Simulation summary

Compound; Space group; System; measured; Theory; Remark; Result
Sc2GaAl3N6; Cm; under uniaxial strain of +1% in the [100] direction; -; DFT-PBEsol; -; "cell parameter a 13.34 Å; cell length b 2.988 Å; c-axis length 5.933 Å; ρ 4.689 g/cm^3; avg. NN distance r_NN 2.067 Å; minimum first-shell coordination distance d_min of Sc 2.131 Å"
LuCr4Si8; I4/mmm; -; -; DFT-PBE; -; "cell parameter a 8.357 Å; c-axis length 4.921 Å"
Ti3Mn3InSb; Amm2; (001) biaxial strain, ε = +0.8%; -; DFT-PBEsol; doubtful; "cell parameter a 4.484 Å; cell length b 6.211 Å; c-axis length 8.941 Å; ρ 7.270 g/cm^3; avg. NN distance r_NN 2.530 Å; minimum first-shell coordination distance d_min of Ti 2.420 Å"
ordered Ge0.75Si0.25O2; P2; (001) biaxial strain, ε = -0.5%; -; DFT-r2SCAN; -; "cell parameter a 4.232 Å; cell length b 5.236 Å; c-axis length 4.721 Å; ρ 5.936 g/cm^3; avg. NN distance r_NN 1.817 Å; minimum first-shell coordination distance d_min of Ge 1.846 Å"
ilmenite-type manganese metastannate; -; under uniaxial strain of -0.75% in the [1-100] direction; unstrained MnSnO3 (R-3): a = 5.359, c = 14.505 Å (diffraction); DFT-PBEsol; -; "cell parameter a 5.332 Å; c-axis length 14.47 Å; ρ 6.164 g/cm^3; avg. NN distance r_NN 2.058 Å; minimum first-shell coordination distance d_min of Sn 2.046 Å; longest center-to-vertex distance in the Sn coordination polyhedron 2.132 Å"
Ba6IrMn5O18; P3m1; -; -; PBE+U; -; "cell parameter a 5.754 Å; c-axis length 14.15 Å"
PdAu6AgIn2; P3m1; -; -; DFT-PBE; doubtful: the k-mesh, or the interpolation on it, may be too coarse; "cell parameter a 4.563 Å; c-axis length 11.47 Å"
rubidium manganese bromide (RbMnBr3); P63/mmc; spin-restricted; RbMnBr3 (CsNiCl3 type, P63/mmc): a = 7.462, c = 6.543 Å (X-ray diffraction), density = 3.98 g/cm³ (298 K, pycnometry); DFT-PBE; -; "cell parameter a 7.469 Å; c-axis length 5.938 Å; ρ 4.400 g/cm^3; avg. NN distance r_NN 2.745 Å"